Computed values

1. Cs4SiTe4 [P-43n]: r²SCAN+rVV10 cell volume per atom 47.5 Å³ per atom [lab value: volume = 47.64 Å³/atom (293 K, diffraction)]
2. tetragonal BaCu₈F₃₂Sr₇ [I422]: r²SCAN+U cell volume per atom 14.4 Å³ per atom
3. cubic stannic sulfite [Pa-3], treated as non-magnetic: DFT (r2SCAN) cell volume per atom 14.2 Å³ per atom
4. cubic BaGeSi [P2₁3]: DFT (r2SCAN) cell volume per atom 26.7 Å³ per atom
5. monoclinic LiP₂Se₆V [C2]: r²SCAN+rVV10 cell volume per atom 22.8 Å³ per atom
6. tetragonal AgAlCd₂Te₄ [I-42m]: DFT (r2SCAN) cell volume per atom 32.9 Å³ per atom
7. L12 InLa₃ [Pm-3m]: DFT (r2SCAN) cell volume per atom 32.8 Å³ per atom [lab value: volume = 32.88 Å³/atom (diffraction)]
8. Zn3SeS2 [P3m1]: r²SCAN+rVV10 cell volume per atom 20.3 Å³ per atom
9. monoclinic Nb₄O₃₂SnSr₂₃ [Cm], treated as non-magnetic: DFT (r2SCAN) cell volume per atom 17.5 Å³ per atom
10. CuAu-ordered InGaP2 [P-4m2]: hybrid DFT (HSE06) cell volume per atom 22.9 Å³ per atom
11. orthorhombic AlCo₂Gd₂ [Immm]: DFT (r2SCAN) cell volume per atom 19.2 Å³ per atom [lab value: volume = 19.27 Å³/atom (diffraction)]
12. rhombohedral Hf₇HgO₁₆Sr [R3]: PBE0 cell volume per atom 12.4 Å³ per atom
13. monoclinic Mn₆N [C2/m]: DFT (r2SCAN) cell volume per atom 13.2 Å³ per atom
14. orthorhombic HgS₂SeZn₂ [Cmc2₁]: r²SCAN+rVV10 cell volume per atom 22.2 Å³ per atom
15. triclinic Ga₁₆Pb₇Se₁₆Te₁₆Zn [P1]: DFT-PBEsol cell volume per atom 28.5 Å³ per atom
16. cubic CaPtSb [F-43m]: r²SCAN+rVV10 cell volume per atom 23.8 Å³ per atom
17. triclinic FeSb₃C₈N₈H₂₀F₂₄ [P1]: r²SCAN+rVV10 cell volume per atom 10.4 Å³ per atom
18. hexagonal GdInPt₂ [P6₃/mmc]: DFT (r2SCAN) cell volume per atom 20.5 Å³ per atom
19. cubic GeNb [P2₁3]: DFT (r2SCAN) cell volume per atom 16.9 Å³ per atom
20. Y2SbS [Pnma]: DFT (r2SCAN) cell volume per atom 26.3 Å³ per atom
21. Cu3InTe4 [I-42m]: r²SCAN+rVV10 cell volume per atom 27.0 Å³ per atom
22. cubic Cu₃Se₄Ti [P-43m]: DFT (r2SCAN) cell volume per atom 22.3 Å³ per atom
23. AlC₃Ta₄ MAX phase: DFT (r2SCAN) cell volume per atom 12.8 Å³ per atom [lab value: volume = 12.64 Å³/atom (293 K, diffraction)]
24. monoclinic lanthanum yttrium sulfide [P2₁/m]: DFT (r2SCAN) cell volume per atom 23.9 Å³ per atom
25. Ag16Mg8InGa7F56 [C2/m]: DFT (r2SCAN) cell volume per atom 13.0 Å³ per atom
26. tetragonal O₉Sr₂Ta₅ [P4/mmm]: DFT (r2SCAN) cell volume per atom 12.9 Å³ per atom
27. Zn8TeSe7 [F-43m]: DFT (r2SCAN) cell volume per atom 23.4 Å³ per atom
28. Mo4O4(PO4)5 [Cc]: r²SCAN+U cell volume per atom 14.4 Å³ per atom
29. Pr2TeS [R3m]: r²SCAN+rVV10 cell volume per atom 28.2 Å³ per atom
30. rhombohedral Ni₃Pa [R-3m]: DFT (r2SCAN) cell volume per atom 13.9 Å³ per atom
31. tetragonal BeTe₂Zn [I-42d]: DFT (r2SCAN) cell volume per atom 25.4 Å³ per atom
32. Ba2Zr5O9 [P4/mmm]: DFT (r2SCAN) cell volume per atom 14.8 Å³ per atom